Benchmark for Ba5B4O10F2 (C2/c)

Volume. Calculations give 15.05 Å³/atom with r2SCAN meta-GGA. Measurements give 15.02 Å³/atom (diffraction).